Computed values

vdW-DF3-opt2 gives marcasite chromium diantimonide (remark: in its own antiferromagnetic order) a total magnetic moment per atom of 0.00 μB per atom. Experiment gives CrSb2 (I4/mcm) a saturation moment per atom of 0.4 μB (saturation moment).
r2SCAN gives C15 YIr2 (space group Fd-3m) a formation energy per atom of -0.87 eV per atom. When it is measured, the formation enthalpy is -178 kJ/mol, or -0.616 eV per atom (give or take 0.029, by direct-synthesis calorimetry).
rVV10 predicts that hexagonal lanthanum bromide (space group P6_3/m) has a volume per atom of 31.7 Å³ per atom. Measurements on LaBr3 (P63/m) find a volume of 30.98 Å³/atom (diffraction).
r2SCAN+rVV10 gives alpha-magnesium hydride a length of lattice vector a of 4.473 Å and a cell length c of 2.995 Å. As measured, it has a = 4.503, c = 3.012 Å (α, rutile type).
SCAN predicts that cubic Laves phase yttrium dialuminide has an elastic stiffness c33 of 184 GPa, an elastic stiffness c44 of 57.3 GPa and an elastic stiffness c66 of 57.3 GPa.
r2SCAN gives Cs (cesium) (space group Im-3m) a length of lattice vector a of 6.276 Å. Experiment gives it a = 6.05 Å (bcc).
SCAN gives Tl2SeO4 (thallium selenate) (space group Pnma) a length of lattice vector a of 7.951 Å, a b-axis lattice constant of 5.969 Å and a cell length c of 10.968 Å. When it is measured, a = 7.927, b = 6.086, c = 10.934 Å (291 K, diffraction, on the paper's own axes).
rVV10 gives bertrandite Be4Si2O7(OH)2 a formation energy per atom of -2.60 eV per atom.
RPBE gives rock-salt TaC (space group Fm-3m) a length of lattice vector a of 4.495 Å. In the lab, it shows a = 4.454 Å (NaCl type, powder, 300 K, X-ray diffraction).
LDA predicts that LaNiO2 (space group P4/mmm) has a formation energy per atom of -2.47 eV per atom.
r2SCANh predicts that diyttrium carbide electride (space group R-3m) has a formation energy per atom of -0.42 eV per atom.
PBE0 predicts that scheelite YLF (on the r2SCAN structure) has a calculated band gap of 11.10 eV. Measurements on it find an optical gap of 10.7 eV (single crystal, reflection spectra).
RPBE gives brucite magnesium hydroxide (space group P-3m1) (remark: it relaxed far from the starting structure; the highest of several in any direction) a zone-centre longitudinal optic mode frequency of 3794 cm-1.
HISS predicts that Cs2HgSe2 (space group Pbam) (on the r2SCAN+rVV10 structure) has a calculated min. direct gap of 3.24 eV. When Cs2HgSe2 (Pbam) is measured, the optical gap is 2.9 eV (powder, diffuse reflectance onset).
r2SCANh predicts that Ca5(BO3)3F (space group Cm) has a length of lattice vector a of 8.111 Å, a b-axis lattice constant of 16.020 Å, a cell length c of 3.529 Å and a lattice parameter β of 100.77 °. In the lab, it shows a = 8.129, b = 16.051, c = 3.539 Å (diffraction structure determination, on the paper's own axes).
PBE predicts that CaCuP2O7 (space group P2_1/c) has a volume per atom of 12.3 Å³ per atom. Experiment gives it a volume of 11.77 Å³/atom (diffraction).